DFT results

zincblende SnGe | PET-OMat-S (machine-learned potential) | volume 30.0 Å³ per atom
Cs4CaPb3Br12 (Im-3m) | LAK | volume 41.3 Å³ per atom
orthorhombic PdAuGe₂ (Pmn2₁) | RPBE | DOS near E_F (about ±0.2 eV) 0.386 states/eV per atom
W₃S₄Se₂, nanosheet, +1.5% uniaxial strain along a shortest lattice vector | PBEsol (remark: doubtful) | electron affinity χ 3.51 eV
ReO3-type AlF₃, +1.5% biaxial strain in the (111) plane, other dimensions held | PBEsol | calculated band-gap energy 7.29 eV; vs lab value: unstrained AlF3 (R-3c): band gap = 11.0 eV (approximate value)
trigonal WMoSe₃Te (P3m1), -3% uniaxial strain along [1-100] | rev-vdW-DF2 | strain energy 10.57 meV/atom | uniaxial stress (tension positive) -5.230 GPa
Hg2AsF (P-6m2), -0.75% biaxial strain in the (0001) plane | PBE | a-axis lattice constant 4.556 Å | c lattice constant 5.416 Å | D_calc 8.443 g/cm³ | average nearest-neighbour interatomic distance 2.631 Å | minimum first-shell distance around As 2.631 Å | first-shell As bond distance (max.) 2.708 Å
monoclinic Nb₂Ti₂Se₅Te₃ (Pm) | r2SCAN+D3(BJ) | formation enthalpy -0.91 eV per atom
trigonal Nb₂SSe₂Te (P3m1) | r2SCAN+D3(BJ) | D_calc 6.161 g/cm³ | average nearest-neighbour interatomic distance 2.588 Å | a-axis lattice constant 3.474 Å | c lattice constant 12.98 Å | avg. NN distance at the Nb site (6 neighbors) 2.617 Å
rhombohedral Hf₂Ta₃V₂C₇ (R3m), -1.2% biaxial strain in the (0001) plane | PBE | DOS near E_F (about ±0.4 eV) 0.342 states/eV per atom
tetragonal Ba₂TiSnO₆ (P4mm), +1.5% uniaxial strain along [110] | rigid-ion Morse (force field) (remark: doubtful) | volume 13.5 Å³ per atom
orthorhombic Na₂NiO₂ (Immm), +3% uniaxial strain along [100] | PBEsol (remark: without LO-TO splitting) | highest Γ-point phonon frequency 586 cm-1
hexagonal Nb₃AlC₂ (P6₃/mmc) | PET-OMat-S (machine-learned potential) | formation enthalpy -0.55 eV per atom
MoSiC2 (R3m) | PET-MAD-S 1.6 (machine-learned potential) | c44 83.31 GPa
SnO, sheet | LDA (remark: doubtful: it relaxed to a cell whose proportions differ from the given one's by over 8%) | average two-dimensional elastic modulus E_2D 27.45 N/m
rhombohedral SnSi₆C₇ (R3m) | LDA | hole effective mass (harmonic mean over directions) 0.597 m_e
rhombohedral CuCNSe (R3m) | MACE-MPA-0 (machine-learned potential) | lowest ω_opt(Γ) (< 0 if imaginary) 87.48 cm-1
monoclinic W₃MoS₄Se₄ (Pm) | PBE+D3(BJ) | a-axis lattice constant 5.567 Å | unit-cell parameter b 3.216 Å | c lattice constant 12.47 Å | D_calc 8.117 g/cm³ | average nearest-neighbour interatomic distance 2.447 Å | lattice parameter β (conventional cell) 90.01 degrees
monoclinic HfZrTi₂O₈ (Pm), -1% uniaxial strain along [001] | PBEsol | electron band mass 0.97 m_e
tetragonal RbCuVN₂ (P4̄m2) | LDA (remark: doubtful: it includes the strain energy of another functional's geometry) | formation enthalpy -0.51 eV per atom
AsMn2SbO6 (R3m) | PBE | volume 13.2 Å³ per atom
MgZn3SnO6 (R3m), +1% uniaxial strain along [1-100], other dimensions held | PBE | average nearest-neighbour interatomic distance 2.031 Å | minimum first-shell distance around Zn 2.018 Å | first-shell Zn bond distance (max.) 2.286 Å
rhombohedral Co₂Ni₃Si₁₀ (R3̄m) | PET-OMat-S (machine-learned potential) | bulk modulus K 150 GPa
tetragonal V₂O₅ (I4/mmm) | RPBE (remark: doubtful: it includes the strain energy of another functional's geometry) | formation enthalpy -1.99 eV per atom; vs lab value: V2O5 (Pmmn): formation enthalpy = -1558 kJ/mol (298 K)
orthorhombic Sr₂AuN (Cmcm) | PBEsol | volume 22.8 Å³ per atom; vs lab value: volume = 23.61 Å³/atom (diffraction)
orthorhombic TiTaAl₆ (Cmmm), -1.5% biaxial strain in the (010) plane | PET-OMAD-S (machine-learned potential) | volume 15.2 Å³ per atom
L10 NiFe (P4/mmm), at 1.5 GPa | PBEsol | calculated band-gap energy 0.00 eV
rhombohedral In₃SbS₃ (R3c) | PBEsol | hole effective mass (harmonic mean over directions) 0.703 m_e
tetragonal ScCo₆InN₂ (P4/mmm), -1% biaxial strain in the (001) plane | PET-OMat-S (machine-learned potential) | strain energy 2.225 meV/atom | average in-plane normal stress (+ tensile, − compressive) -3.232 GPa
tetragonal Ti₂Ga₂SnGe (P4mm), +1% uniaxial strain along [110] | PBEsol | mean transverse normal strain -0.168 %
KAsF6 (R-3) | PW91 | calculated band-gap energy 4.88 eV
Hf2ZrTiS8, sheet | PBE | IP 6.15 eV